Calculations on monoclinic CrS with HSEsol (remark: in its own antiferromagnetic order) yield a net spin moment of 0.00 μB per atom.
With r²SCAN0, we obtain for CdI2-type TiCl2 in P-3m1, no. 164 a calculated VBM–CBM gap of 4.03 eV.
Calculations on pyrochlore Nd2Zr2O7 with BEEF-vdW (remark: without LO-TO splitting) yield a maximum zone-center phonon frequency (no LO-TO splitting) of 724 cm^-1.
With B3LYP, we obtain for marcasite-type OsAs2 an average volume per atom of 17.7 Å3/atom. Measurements on it find a volume of 16.66 Å³/atom (298 K, diffraction).
With LAK, we obtain for CeCoIn5 in P4/mmm, no. 123 an enthalpy of formation of -0.30 eV atom⁻¹.
Calculations on orthorhombic LaScO3 with r²SCAN+rVV10 yield an enthalpy of formation of -3.90 eV atom⁻¹.
Calculations on euclase (BeAlSiO4(OH)) with DFT (LDA) yield an average volume per atom of 8.4 Å3/atom. As measured, it has a volume of 8.67 Å³/atom (diffraction).
Calculations on hexagonal NbSi2 with HSEsol yield an enthalpy of formation of -0.68 eV atom⁻¹. Experimentally, it has a formation enthalpy of -32.1 kcal/mol, or -0.464 eV/atom (298 K).
With DFT-PBEsol, we obtain for CsCdInTe3 in C2/c, no. 15 a length of lattice vector a of 12.553 Å, a cell parameter along the b axis of 12.553 Å, a lattice parameter c of 24.350 Å and a β angle of 97.42 °.
With DFT-PBEsol, we obtain for AlB2-type ZrB2 an average volume per atom of 10.1 Å3/atom. Experimentally, it has a volume of 10.18 Å³/atom (diffraction).
Calculations on ScOs2 in P63/mmc, no. 194 with HSE06+D3 yield an average volume per atom of 15.9 Å3/atom.
With RPBE, we obtain for topaz-OH (Al2SiO4(OH)2) in Pnma, no. 62 an average volume per atom of 8.6 Å3/atom.
Calculations on Mg10Si3O14(OH)4 in Pnn2, no. 34 with RPBE yield a C33 of 242 GPa, a C44 of 72.5 GPa and a C66 of 71.3 GPa.
Calculations on CeB4 in P4/mbm, no. 127 with HSE06+D3 yield an enthalpy of formation of -0.69 eV atom⁻¹.
With LAK, we obtain for C15 HfCo2 in Fd-3m a length of lattice vector a of 7.037 Å. Experimentally, HfCo2 (Fd-3m) has a = 6.896 Å (C15, 298 K).
With BEEF-vdW, with its ensemble's spread, we obtain for CdI2-type VCl2 in P-3m1, no. 164 an enthalpy of formation of -1.38 eV atom⁻¹. Experimentally, it has a formation enthalpy of -452 kJ/mol (298 K).
Calculations on Bi2Fe4O9 in Pbam, no. 55 with rVV10 yield an average volume per atom of 13.8 Å3/atom. In the lab, it shows a volume of 13.34 Å³/atom (diffraction).
With HSE06+D3, we obtain for CsCl-type CsI a calculated VBM–CBM gap of 5.06 eV. In experiments on it, the band gap is 6.4 eV (host lattice of activated phosphor).
Calculations on rock-salt EuS in Fm-3m (on the r2SCAN+rVV10 structure) with hybrid DFT (HSE06) yield a calculated VBM–CBM gap of 0.32 eV. In the lab, it shows an optical gap of 1.64 eV (298 K, absorption edge, optical absorption).
With HSE06+D3, we obtain for EuOs4Sb12 in Im-3, no. 204 a calculated VBM–CBM gap of 0.34 eV.
Calculations on Ga2SnGeS6 in Fdd2, no. 43 (on the r2SCAN+rVV10 structure) with r²SCANh yield a calculated minimum direct energy gap of 2.14 eV.
With DFT-PBE, we obtain for Tl2CdSnSe4 in I-42m, no. 121 a length of lattice vector a of 8.261 Å and a lattice parameter c of 6.994 Å. In experiments on it, a = 8.049, c = 6.857 Å (polycrystal, powder X-ray diffraction).
Calculations on chalcopyrite MnGeP2 with r²SCAN+rVV10 yield an average volume per atom of 20.4 Å3/atom.
With B3LYP, we obtain for β-NaFeO2-type LiInS2 a calculated VBM–CBM gap of 3.47 eV. Measurements on it find a band gap of 3.59 eV (298 K).